First-principles data

formula, symmetry, case, theory, remark, result, experiment
hcp lanthanum, -, pressurized to 2 GPa, r2SCAN+SOC, doubtful, mean Fermi velocity 3.434 10⁵ m/s, -
rhombohedral magnesium zinc oxide (MgZnO₂), "R-3m, no. 166", biaxially strained by +4.5% in the (0001) plane, PBEsol on HSE06 bands+SOC, -, "electron mobility at 300 K (mean over directions) 220.4 cm²/(V s); electron mobility at 300 K (in the strained plane, on average) 215.8 cm²/(V s); electron mobility at 300 K (normal to the strained plane) 229.7 cm²/(V s)", -
rhombohedral titanium niobium boride (Ti₂NbB₆), "R-3m, no. 166", -, PBE, doubtful: it includes the strain energy of another functional's geometry, energy of mixing from TiB2 and NbB2 in the P6/mmm structure -16.65 meV/atom, -
LiCu2Ge, Fm-3m, -, PET-OMAD-S (machine-learned potential), -, bulk modulus 98 GPa, -
CsCl-type ruthenium aluminide, -, pressurized to 12 GPa, MS2, -, volume 13 Å³ per atom, RuAl (Pm-3m) at ambient pressure: volume 13.39 Å³/atom (diffraction)
rhombohedral NaYS₂ (sodium yttrium sulfide), "R-3m, no. 166", pressurized to 2 GPa, LDA, -, volume 20 Å³ per atom, "NaYS2 (R-3m) at ambient pressure: volume 22.49 Å³/atom (302 K, diffraction)"
berndtite (tin disulfide), "P-3m1, no. 164", -, PBEsol+D3(BJ), -, calculated smallest direct gap 1.474 eV, "smallest direct gap 2.88 eV (CdI2 type, single crystal, forbidden direct transitions, optical absorption)"
Ta3WC2, P3m1, -, PBEsol, -, formation energy -0.5 eV per atom, -
tetragonal intermetallic Ti₂AgAl, "I4/mmm, no. 139", -, LDA, -, net magnetic moment 0.0 μB per atom, -
tetragonal cadmium mercury selenide (CdHgSe₂), "P-4m2, no. 115", -, r2SCAN, -, density 6.674 g/cm³; mean distance to the nearest neighbour 2.664 Å; lattice constant a 4.365 Å; lattice constant c 6.149 Å; mean distance from the Hg site to its 4 nearest neighbours 2.681 Å, -
rocksalt barium sulfide, -, biaxially strained by -1% in the (001) plane, PBEsol, -, Poisson's ratio (Hill average) 0.270; longitudinal speed of sound in a polycrystal 4.388 km/s; transverse speed of sound in a polycrystal 2.462 km/s; elastic Debye temperature 258.7 K, -
stishovite (SiO2), P42/mnm, -1% uniaxial strain along [100], PBEsol, -, longitudinal speed of sound in a polycrystal 11.75 km/s; transverse speed of sound in a polycrystal 7.112 km/s; elastic Debye temperature 1181 K, "unstrained SiO2 (P42/mnm): longitudinal speed of sound 11.78 km/s (polycrystal, ultrasonic); unstrained SiO2 (stishovite, P42/mnm): transverse speed of sound 7.16 km/s (300 K), Debye temperature 1217 K (from elastic constants, from room-temperature mean sound velocity)"
2H-aluminum nitride, -, biaxially strained by -1% in the (0001) plane, PET-OMat-S (machine-learned potential), -, mean lattice thermal conductivity at 300 K 300.0 W/(m K); lattice thermal conductivity across the c axis at 300 K 308.9 W/(m K); lattice thermal conductivity along the c axis at 300 K 282.1 W/(m K); mean lattice thermal conductivity at 300 K with a single isotope of each element 300.4 W/(m K), "unstrained AlN (2H, P63mc): thermal conductivity 2.85 W/(cm K); unstrained AlN (P63mc): thermal conductivity 170 W/(m K) (packaging ceramic); unstrained AlN (wurtzite, P63mc): thermal conductivity 260 W/(m K)"
tetragonal perovskite lead titanate, -, biaxially strained by -1.6% in the (001) plane, PET-MAD-S 1.6 (machine-learned potential), -, volume 13 Å³ per atom, "unstrained PbTiO3 (P4mm): volume 12.67 Å³/atom (158 K, diffraction)"
rhombohedral potassium cadmium antimonide (K₄CdSb₂), "R-3m, no. 166", -, r2SCAN, -, density 2.701 g/cm³; mean distance to the nearest neighbour 3.189 Å; lattice constant a 6.057 Å; lattice constant c 29.75 Å; mean distance from the Sb site to its first shell of neighbours 2.660 Å, -
β-tin, "I4₁/amd, no. 141", biaxially strained by +1.6% in the (001) plane, PET-OMAD-S (machine-learned potential), -, volume 27 Å³ per atom, unstrained Sn (I41/amd): volume 27.05 Å³/atom (diffraction)
tetragonal magnesium zinc sulfide (MgZn₃S₄), "I-42m, no. 121", -, PBEsol, -, density 3.614 g/cm³; mean distance to the nearest neighbour 2.337 Å; lattice constant a 5.433 Å; lattice constant c 10.85 Å; mean distance from the S site to its 4 nearest neighbours 2.353 Å, -
antifluorite potassium sulfide, -, uniaxial [111] strain of +3%, PET-OMat-S (machine-learned potential), -, mean lattice thermal conductivity at 300 K 2.529 W/(m K); lattice thermal conductivity across the c axis at 300 K 2.598 W/(m K); lattice thermal conductivity along the c axis at 300 K 2.391 W/(m K); mean lattice thermal conductivity at 300 K with a single isotope of each element 2.543 W/(m K), -
CsCl-type AlIr, -, biaxially strained by -1% in the (001) plane, PBEsol, -, calculated band gap 0.0 eV, -
trigonal yttrium scandium aluminum nitride (YScAlN₃), "P3m1, no. 156", -, LDA, -, formation energy -1.9 eV per atom, -
cubic hafnium titanium carbide (HfTi₃C₄), "Pm-3m, no. 221", -, r2SCAN, doubtful: it includes the strain energy of another functional's geometry, energy of mixing from TiC and HfC in the Fm-3m structure 51.02 meV/atom, -
Hf3Be, P63/mmc, -, PBEsol, -, bulk modulus 110 GPa, -
tetragonal Li₂CN₂ (lithium cyanamide), "I4/mmm, no. 139", biaxially strained by +1.5% in the (001) plane, PBEsol, -, longitudinal speed of sound in a polycrystal 6.735 km/s; transverse speed of sound in a polycrystal 3.175 km/s; elastic Debye temperature 466.3 K, -
WMoGe, P3m1, -, r2SCAN, doubtful: the cell is unstable against strain in DFT, elastic constant C11 -100.5 GPa; elastic constant C12 556.6 GPa; elastic constant C13 196.2 GPa; elastic constant C33 341.2 GPa; elastic constant C44 48.03 GPa, -